Simulation summary

| Formula | Symmetry | Case | lab value | Method | Calculated bandgap energy [eV] |
|---|---|---|---|---|---|
| Ruddlesden-Popper Ba2SnO4 | - | under uniaxial strain of +2% in the [110] direction, other dimensions fixed | - | HSE06 | 4.22 |
| wurtzite ZnTe | P63mc | +2.25% shear strain between [0001] and [1-100] | ZnTe (P63mc): band gap = 2.3 eV (nanostructure, micro-photoluminescence of single nanowires at room temperature) | DD-RSH-CAM | 2.46 |